C26H10F2N4Se2 (P-1): theory against experiment

Volume
- calculated, r2SCAN+rVV10: 11.1 Å³/atom
- lab: 11.88 Å³/atom (295 K, diffraction)